hexagonal La5Ge3 (P63/mcm) by SevenNet-l3i5 (machine-learned potential) -> formation energy -0.72 eV per atom
Zr2Rh4AlSb (R-3m), +2% biaxial strain in the (0001) plane by MACE-MPA-0 (machine-learned potential) -> volume 17.1 Å³ per atom
trigonal LaScO3 (P3m1) by SevenNet-0+D3(BJ) (machine-learned potential) -> formation energy -3.47 eV per atom
MoNiCu (P3m1) by PET-OMat-S (machine-learned potential) -> formation energy 0.19 eV per atom
alpha-cristobalite GaPO4, +1.6% strain along [010], no Poisson relaxation by DFT-PBEsol (remark: doubtful) -> hole mass (harmonic mean over directions) 3.393 m_e
BaPbTi2O6 (I4mm), +0.8% biaxial strain in the (001) plane by DFT-PBEsol -> calculated smallest direct gap 1.995 eV
cubic Li2NiIn (F-43m), (111)-plane biaxial strain: +1.2% by DFT-PBEsol -> lattice constant a 6.158 Å, density 5.330 g/cm³, mean distance to the nearest neighbour 2.629 Å, shortest distance from Ni to its first shell of neighbours 2.623 Å, longest distance from Ni to its first shell of neighbours 2.681 Å, strain normal to the (111) plane -0.532 %
ScBa2Cu3O7 (Pmmm), at 8 GPa by DFT-PBE -> volume 12.3 Å³ per atom
orthorhombic BaPbZr2O6 (Amm2), (001)-plane biaxial strain: +1.2% by DFT-PBEsol -> energy relative to the unstrained cell 3.703 meV/atom, mean in-plane stress, positive in tension 3.473 GPa
Al3P2Sb (P3m1) by RPBE -> calculated smallest direct gap 0.782 eV
HfV3Si8 (Amm2), -0.75% uniaxial strain along [001] by DFT-PBEsol -> lattice constant a 7.176 Å, lattice constant b 3.466 Å, lattice constant c 13.02 Å, density 5.701 g/cm³, mean distance to the nearest neighbour 2.460 Å, shortest distance from Hf to its first shell of neighbours 2.629 Å
tetragonal In2Ga2Al3As7 (I-4m2) by PET-OMAD-S (machine-learned potential) -> formation energy -0.32 eV per atom
trigonal ordered In0.5Ga0.5N (P3m1), under uniaxial strain of -4.5% in the [1-100] direction by MACE-MPA-0 (machine-learned potential) (remark: without LO-TO splitting) -> highest zone-center phonon frequency 645 cm⁻¹
tetragonal Ba2RuSnO6 (P4/mmm) by MACE-MPA-0 (machine-learned potential) -> volume 14.2 Å³ per atom
rhombohedral CaMgPI (R3m) by HSE06@PBE -> calculated band gap 2.73 eV
lonsdaleite Ge by DFT (LDA) -> density 5.427 g/cm³, mean distance to the nearest neighbour 2.431 Å, lattice constant a 3.963 Å, lattice constant c 6.535 Å, mean distance from the Ge site to its 4 nearest neighbours 2.435 Å [measured: Ge (P63/mmc): a = 3.986, c = 6.577 Å (nanostructure, synchrotron X-ray diffraction); Ge (fcc, Fd-3m): density 5.32 g/cm³ (293 K)]
orthorhombic CoNi3Si8 (Cmmm), strained +2.25% in shear between [100] and [001] by DFT-PBEsol -> mean distance to the nearest neighbour 2.301 Å, shortest distance from Si to its first shell of neighbours 2.287 Å, longest distance from Si to its first shell of neighbours 2.691 Å
trigonal In8P2As3Sb3 (P3m1) by MACE-MPA-0 (machine-learned potential) -> volume 31.2 Å³ per atom
Ti2MoWCN (Imm2), +1.5% biaxial strain in the (001) plane, other dimensions held by SevenNet-l3i5 (machine-learned potential) -> energy relative to the unstrained cell 9.322 meV/atom, mean in-plane stress, positive in tension 7.616 GPa
trigonal Ga3Al3N3As2P (P31m), (0001)-plane biaxial strain: -2.4% by PET-OMat-S (machine-learned potential) -> volume 16.1 Å³ per atom
Ca2SrPBi (P4/mmm) by MACE-MPA-0 (machine-learned potential) -> bulk modulus 30 GPa
orthorhombic Mn2HgSn (Pmmm), (100)-plane biaxial strain: +1.5% by DFT (LDA) -> net magnetic moment 0.00 μB per atom
LiGaS2 (R-3m) by PET-OMat-S (machine-learned potential) (remark: without LO-TO splitting) -> highest zone-center phonon frequency 339 cm⁻¹
trigonal RuCo (P3m1), (0001)-plane biaxial strain: -2% by MACE-MPA-0 (machine-learned potential) -> volume 12.2 Å³ per atom